Calculated properties

Task: estimate the DFT (PBEsol) result for HfNbN2 (P4/mmm) (+1% uniaxial strain along [100]).
Answer: lattice parameter c 4.437 Å, mass density 11.36 g/cm³, average distance from each atom to its closest neighbor 2.218 Å, distance from hafnium to the closest atom in its first coordination shell 2.218 Å, first-shell Hf bond distance (max.) 2.221 Å and mean ε_trans -0.350 %

Q: What does DFT-LDA give for K6ZnS4 (P63mc) ([11-20] axis strained by +1.5%, remaining dimensions unchanged) (remark: doubtful)?
A: The hole eff. mass (directional harmonic avg.) is 1.226 m0.

Task: estimate the DFT (PBE) result for Ba2Zr2Pt3O8 (I4/mmm) (on the lattice of Ba2Zr2Ni3O8).
Answer: DOS near E_F (about ±0.4 eV) 0.416 states/eV per atom

Q: What does DFT (PBEsol) give for NaCdSb (Pnma) (under biaxial strain of -0.8% in the (001) plane)?
A: The E(ε) − E(0) is 0.726 meV/atom and the direction-averaged in-plane stress σ_ip (positive for tension) is -0.416 GPa.

Q: What does DFT (PBE) give for YSc2InN4 (P4mm) (at 5 GPa)?
A: The average electron effective mass is 0.26 m0.

In the lab, unstrained CsGeI3 (R3m) shows a band gap of 1.74 eV (300 K, band-edge photoluminescence peak).
Task: estimate the GW (G₀W₀@PBE) result for cubic perovskite CsGeI3 (at the lattice parameters of RbGeI3).
Answer: theoretical E_g (direct) 0.727 eV

Q: What does DFT (PBEsol) give for BaZrNi10 (P6/mmm) (remark: doubtful: it includes the strain energy of another functional's geometry)?
A: The formation energy is -0.03 eV/atom.

Q: What does DFT-LDA give for SnCdSeTe (R3m) (at the lattice parameters of SnZnSeTe)?
A: The DOS near E_F (about ±0.2 eV) is 0.109 states/eV per atom.

As measured, Cd4SiS6 (Cc) has a band gap of 2.75 eV (monoclinic).
Q: What does HSE06@PBE give for Cd4SiS6 (Cc)?
A: The theoretical band gap E_g is 2.52 eV.

Q: What does DFT-LDA give for BiVSe4 (P21/m) (initial space group P21/m)?
A: The formation energy is -0.24 eV/atom.

Task: estimate the DFT-LDA result for NiCu (P-6m2).
Answer: mean Fermi speed 3.687 10⁵ m/s and ΔE relative to the CuPt-type structure 16.92 meV/atom

Task: estimate the DFT (PBEsol) result for Cu2ZnGeTe4 (I-42m).
Answer: formation energy -0.14 eV/atom